{"compound": "CoCsBr3", "space_group": "P6_3/mmc, #194", "method": "PBEsol", "atomic volume [Å³ per atom]": 29.2}
{"compound": "SnSeO5", "space_group": "C2/c, #15", "system": "at a pressure of 6 GPa", "method": "optB88-vdW", "calculated minimum direct energy gap [eV]": 2.109}
{"compound": "TiRb2F5", "space_group": "P4/mmm, #123", "method": "SevenNet-l3i5 (machine-learned potential)", "ΔE_f [eV/atom]": -3.16}
{"compound": "W2CrSe4Te2", "space_group": "P3m1", "system": "at 8 GPa", "method": "BEEF-vdW", "calculated energy gap [eV]": 0.62}
{"compound": "RhNaS2", "space_group": "P-3m1, #164", "method": "LC-ωPBE", "atomic volume [Å³ per atom]": 17.3}
{"compound": "CH4", "space_group": "I-43m", "system": "at 1 GPa", "method": "HSE06+D3", "remark": "without LO-TO splitting", "highest phonon wavenumber at q = 0 (without LO–TO splitting) [cm-1]": 3181}
{"compound": "Te4As3PSe2", "space_group": "Cm, #8", "system": "keeping the Te4As3PS2 lattice", "method": "HSE06+D3(BJ)", "calculated minimum direct energy gap [eV]": 0.594}
{"compound": "Cu2ZnSiSSe3", "space_group": "Cm", "system": "Cm order with 50% unlike pairs", "method": "r2SCAN", "atomic volume [Å³ per atom]": 20.3}
{"compound": "ZnFe2Si", "space_group": "P4/mmm, #123", "method": "PBEsol", "atomic volume [Å³ per atom]": 11.0}
{"compound": "CuBiTe2", "space_group": "I-42d", "method": "LDA", "atomic volume [Å³ per atom]": 32.7}
{"compound": "VZrF6", "space_group": "I4/mmm, #139", "method": "r2SCAN", "atomic volume [Å³ per atom]": 16.9, "experiment": "VZrF6 (Fm-3m): volume 16.74 Å³/atom (diffraction)"}
{"compound": "Pb5GeO8", "space_group": "P-1, #2", "system": "(001) plane strained biaxially by -2%", "method": "r2SCAN+rVV10", "atomic volume [Å³ per atom]": 15.6}
{"compound": "AlZnV4C2", "space_group": "P-6m2, #187", "system": "uniaxial strain ε = +3% along [1-100]", "method": "r2SCAN", "unit cell dimension a [Å]": 2.960, "unit-cell parameter c [Å]": 12.92, "calculated density [g/cm3]": 5.515, "average nearest-neighbor distance [Å]": 2.183, "shortest Al–neighbor distance in the first coordination shell [Å]": 2.738, "longest Al bond length in the first coordination shell [Å]": 2.960}
{"compound": "Mn2Co3Pt4Ni3", "space_group": "P2/m", "method": "PBEsol", "atomic volume [Å³ per atom]": 12.5}
{"compound": "AlRh2Nb2Sb", "space_group": "I-42d, #122", "method": "MS0", "reciprocal of the direction-averaged inverse hole effective mass [m0]": 0.328}
{"compound": "rock-salt SrO", "space_group": "Fm-3m", "method": "LDA", "atomic volume [Å³ per atom]": 16.4, "experiment": "volume 17.18 Å³/atom (diffraction)"}